1. dicobalt arsenide [Amm2], double counting: fixed, bands: r2scan, kelvin: 600: r2SCAN+DMFT at 600 K with a fixed double counting, paramagnetic, with an assumed rate for phonons DMFT-calculated specific electrical resistance at 600 K 112 μΩ·cm
2. LiCrGe2O6 [R-3]: r2SCAN+U formation enthalpy -2.05 eV per atom
3. CuTaO₃ [R-3c]: r2SCAN+rVV10 calculated direct band gap 0.95 eV [expt.: band gap 2.23 eV (powder, diffuse reflectance)]
4. LiMgTiF₆ [P312]: r²SCAN crystallographic density Dx 3.37 g/cc, energy above the convex hull of competing phases 12 meV atom⁻¹, cohesive energy of the solid 5.07 eV per atom
5. BaPt₃Zn₂ [Cmmm], (130)-oriented surface: r2SCAN+rVV10 work function φ 3.89 eV
6. Sc₂HfSe₆ [P-31m]: r2SCAN+rVV10 reflectance difference between polarizations at 555 nm 2 points
7. GaPSe₄ [I-4]: r²SCAN V/N 26.8 Å^3/atom
8. SrAu₂Al [Pnma]: r²SCAN crystallographic density Dx 9.48 g/cc, energy above the convex hull of competing phases 45 meV atom⁻¹, cohesive energy of the solid 3.77 eV per atom, total density of states (TDOS) at EF 0.28 per eV per atom
9. Y₂MgZr [R-3m]: a learned potential, on a structure that the potential relaxed and DFT didn't volume after relaxation with a machine-learning interatomic potential instead of DFT 27.55 Å^3/atom, ΔEf with both energy and relaxation from an ML potential instead of DFT 0.076 eV per atom, energy relative to competing phases from a machine-learning potential, on a geometry optimized with the potential but not with DFT 135 meV atom⁻¹
10. In2Se3 [P63mc]: TASK calculated difference between the minimum direct gap and the fundamental gap with the TASK functional 0.42 eV
11. NaLa₂BiSeS [R3m], (11-20)-oriented surface: r2SCAN+rVV10 γ_surf 0.77 J/m^2
12. berlinite (aluminium orthophosphate): r²SCAN crystallographic density Dx 2.61 g/cc, energy above the convex hull of competing phases -81 meV atom⁻¹ [expt.: density 2.62 g/cm³ (berlinite, 298 K)]
13. GeOsS [Pmn2₁]: HSE06 HSE06 Fermi surface complexity factor for electrons 1.2, HSE06 electron effective mass along the lightest direction 0.43 m₀, maximum eigenvalue of the electron effective mass tensor at the HSE06 level 1.61 m₀, minimum vertical separation between the two lowest conduction bands near the CBM (HSE06) 0.33 eV, assured electron complexity factor (HSE06) 1.2, assured HSE06 electron DOS effective mass 0.78 m₀
14. CaPt₂B [P6₂22]: r2SCAN+rVV10 formation enthalpy -0.84 eV per atom
15. PdAl₂Te₄ [I4/m]: HSE06+D3 formation enthalpy -0.46 eV per atom
16. Rb3MgTiBr9 [P3m1]: r²SCAN V/N 32.6 Å^3/atom
17. Lu₃Ga₃Mo₂O₁₂ [Ia-3d]: r2SCAN+U max. atomic moment 1.76 Bohr magnetons, μ0M 0.00 T, energy of the lowest non-ferromagnetic order relative to the ferromagnetic state -3 meV per magnetic atom
18. CsPaI₆ [R-3m]: r2SCAN+rVV10 low-frequency dielectric constant 7.4
19. KTl₆In₇S₁₄ [R-3], temperature: 300: Boltzmann equation in PET-MAD, on a structure that the potential relaxed and DFT didn't average phonon thermal conductivity at 300 K from Boltzmann transport with an ML potential 0.89 W/(m K), maximum directional lattice thermal conductivity κ_lat at T = 300 K (BTE with MLIP force constants) 0.98 W/(m K), MLIP-BTE phonon thermal conductivity at 300 K, minimised over all directions 0.72 W/(m K), lattice thermal conductivity anisotropy ratio κ_max/κ_min at 300 K (BTE, machine-learned potential) 1.36, direction-averaged LTC in the isotopically pure limit at 300 K (MLP-based phonon BTE) 0.89 W/(m K), average phonon linewidth-to-frequency ratio at 300 K from the Boltzmann transport equation with a machine-learned interatomic potential 6.71 %
20. SbTe₅ [R-3m]: rev-vdW-DF2 crystallographic density Dx 6.57 g/cc, energy above the convex hull of competing phases 70 meV atom⁻¹, total density of states (TDOS) at EF 0.68 per eV per atom
21. Cs₃Bi₂Sb₅ [P4₁], temperature: 300: Boltzmann equation in r2SCAN+rVV10 mean phonon Γ/ω (r2SCAN+vdW, 300 K) 9.1 %
22. SiTe [R3m]: r2SCAN+rVV10 bulk modulus K 42 GPa
23. NaY₂SeS₂ [P6₃/mmc]: r²SCAN current spin polarization P (majority minus minority) 0.00 %, smallest unscreened plasma frequency for any polarisation direction 1.00 eV, free-carrier plasma frequency along the direction where it is highest 3.36 eV, resistivity × mean free path (ρλ) 28.9 10⁻¹⁶ Ω m², minimum ρλ over the transport axes 20.2 10⁻¹⁶ Ω m², resistivity–mean free path product along the least favorable axis 205.9 10⁻¹⁶ Ω m²
24. La₂NiTe₆ [Amm2], wavelength: 633, thickness: 10: r²SCAN CIELAB yellow-blue coordinate b* 4, C* 8, α_sol (flat surface) 50 %, visible light transmittance of a film 10 nm thick 55 %, width of the energy window where the principal components of Re ε differ in sign 1.16 eV, reflectance difference between polarizations at 633 nm 23 points
25. Be₂Al₂CSe₃ [P-4m2], temperature: 300: r²SCAN r2SCAN Boltzmann-transport lattice thermal conductivity κl along the best-conducting direction at 300 K 57.36 W/(m K), isotopically pure average lattice thermal conductivity at 300 K (r2SCAN, BTE) 62.70 W/(m K), relative weight of four-phonon processes in the scattering of heat-conducting phonons at 300 K (r2SCAN Boltzmann transport) 4.0 %, phonon mean-free-path at a normalised accumulated thermal conductivity of 0.5 at 300 K (Peierls–Boltzmann equation, r²SCAN) 132.1 nm, BTE-calculated LTC along the a axis at 300 K using r2SCAN 57.36 W/(m K), component of the lattice thermal conductivity tensor along b at 300 K (DFT-r2SCAN, BTE) 57.36 W/(m K)
26. magnesium metavanadate [C2/m], temperature: 300: Boltzmann equation in PET-MAD, on a structure that the potential relaxed and DFT didn't relative weight of the Wigner coherence term in κ_lat at 300 K (BTE with an ML interatomic potential) 12.51 %, relative weight of the four-phonon channel in the scattering of phonons that carry heat, from MLIP-based Boltzmann transport at 300 K 9.3 %, MFP below which phonons contribute 50% of κ_lat at 300 K (ML potential, BTE) 4.7 nm, BTE-calculated a-axis lattice thermal conductivity κL at T = 300 K using a machine learning potential (MLP) 4.07 W/(m K), lattice thermal conductivity κb at 300 K from BTE calculations with an ML potential 6.14 W/(m K), c-axis κ_lat at 300 K from Boltzmann transport with a machine-learned force field 3.81 W/(m K)
27. ZrAl₃C₃ [P6₃/mmc]: r²SCAN formation enthalpy -0.44 eV per atom
28. HfTaMn₃Co₅Sb₅ [Imm2]: r²SCAN crystallographic density Dx 9.15 g/cc, cohesive energy of the solid 4.31 eV per atom, total density of states (TDOS) at EF 0.379 per eV per atom
29. RaNbO₃ [P6₃/mmc]: HSE06 formation enthalpy -2.79 eV per atom
30. TlAsSe₂ [Cc]: r2SCAN+rVV10 formation enthalpy -0.27 eV per atom
31. YCoB4 [Pbam]: r²SCAN shear modulus of elasticity 179 GPa, elastic modulus 414 GPa
32. α-LiAlO2 [R-3m]: r2SCAN+rVV10 shear modulus of elasticity 119 GPa, elastic modulus 286 GPa